r²SCAN predicts that Ba2CaTaO6 (space group C2/m) (+1% biaxial strain in the (001) plane) has a mean atomic volume of 15.6 Å³ per atom. PET-OMat-S (machine-learned potential) gives TiNb3C2N2 (space group P3m1, no. 156) a mean atomic volume of 10.9 Å³ per atom. r2SCAN+rVV10 gives AgNiTi4 (space group P4/mmm, no. 123) (+2% equibiaxial strain in (110)) a mean atomic volume of 15.9 Å³ per atom. HSE predicts that Zr6MnSn2 (space group P-62m) (at 6 GPa) has a mean atomic volume of 20.3 Å³ per atom. GGA-PBEsol gives TiPdS2 (space group P-6m2) a mean atomic volume of 17.1 Å³ per atom. HSE predicts that AgKC2N2 (space group R-3m, no. 166) has a mean atomic volume of 25.4 Å³ per atom. Measurements on AgKC2N2 (P-31c) find a volume of 23.02 Å³/atom (diffraction). MACE-MPA-0 (machine-learned potential) predicts that Ba2IrCuO6 (space group I4/m) (+1% biaxial strain in the (100) plane) has a mean atomic volume of 14.2 Å³ per atom. DFT-LDA gives ordered Cd0.75Zn0.25S0.75Se0.25 (space group P4/mmm, no. 123) a mean atomic volume of 19.0 Å³ per atom. HSE gives Mo2GaC (space group R-3m) a mean atomic volume of 13.3 Å³ per atom. r²SCAN predicts that tetragonal pentatantalum trisilicide has a mean atomic volume of 15.8 Å³ per atom. When it is measured, the volume is 15.44 Å³/atom (diffraction). HSE gives Cu2CaO3 (space group Pmmn, no. 59) a mean atomic volume of 12.4 Å³ per atom. r²SCAN predicts that Cd5OSe4 (space group I-4m2, no. 119) has a mean atomic volume of 25.7 Å³ per atom. HSE gives Zr3TiSe8 (space group Immm) a mean atomic volume of 25.5 Å³ per atom. r²SCAN predicts that ZnLaCa (space group I4mm, no. 107) (ε_[100] = -0.8%, uniaxial) has a mean atomic volume of 30.6 Å³ per atom. MACE-MPA-0 (machine-learned potential) gives dicalcium cuprate (Ca2CuO3) (space group Immm, no. 71) (at 5 gigapascals) a mean atomic volume of 12.4 Å³ per atom. In the lab, Ca2CuO3 (Immm) at ambient pressure shows a volume of 12.56 Å³/atom (diffraction). WC gives InLu3C (space group Pm-3m, no. 221) (+1.6% equibiaxial strain in (110)) a mean atomic volume of 21.5 Å³ per atom. GGA-PBEsol gives Rb2PdSSe (space group Cm) a mean atomic volume of 27.2 Å³ per atom. rVV10 predicts that C5H7N11O6 (space group P-1, no. 2) (at 3 gigapascals) has a mean atomic volume of 8.8 Å³ per atom. In the lab, C5H7N11O6 (P-1) at ambient pressure shows a volume of 9.97 Å³/atom (150 K, diffraction). PET-OMat-S (machine-learned potential) gives AlPdTi (space group P6_3/mmc, no. 194) a mean atomic volume of 15.5 Å³ per atom. AM05 gives NbRu4Al3 (space group P4/mmm) a mean atomic volume of 13.8 Å³ per atom. HSE gives DyCsS2 (space group R-3m, no. 166) a mean atomic volume of 29.1 Å³ per atom. r²SCAN gives RuYH6 (space group C2/m, no. 12) a mean atomic volume of 8.0 Å³ per atom. r2SCAN+D3(BJ) gives CH3N3O2S (space group P-1) a mean atomic volume of 11.1 Å³ per atom. In the lab, it shows a volume of 11.45 Å³/atom (120 K, diffraction). GGA-PBEsol predicts that BiSn2Pd4Sb (space group F222, no. 22) has a mean atomic volume of 20.5 Å³ per atom. r2SCAN+D3(BJ) gives ZrTi3S8 (space group P2/m) a mean atomic volume of 20.6 Å³ per atom. MS-PBEl gives Ag3BrI2 (space group Imm2) a mean atomic volume of 34.4 Å³ per atom. MACE-MPA-0 (machine-learned potential) predicts that Al2AgS4 (space group P-42m, no. 111) has a mean atomic volume of 22.8 Å³ per atom. SevenNet-l3i5 (machine-learned potential) gives Al4V3C6 (space group R-3m) a mean atomic volume of 10.2 Å³ per atom. HSE predicts that IrLaMgGe2 (space group I-4m2, no. 119) (ε_[001] = +3.6%, uniaxial) has a mean atomic volume of 19.8 Å³ per atom. PET-OMat-S+D3(BJ) (machine-learned potential) predicts that C6H10Cl4N4Pt (space group P-1, no. 2) (at 2 gigapascals) has a mean atomic volume of 11.0 Å³ per atom. Experimentally, C6H10Cl4N4Pt (P-1) at ambient pressure has a volume of 12.15 Å³/atom (293 K, diffraction). r²SCAN gives ordered Hf0.5Ti0.5Si2 (space group F222, no. 22) (+1.2% equibiaxial strain in (001)) a mean atomic volume of 15.3 Å³ per atom. BEEF-vdW predicts that ordered Ge0.8Sn0.2S0.2Te0.8 (space group R-3m, no. 166) has a mean atomic volume of 27.7 Å³ per atom.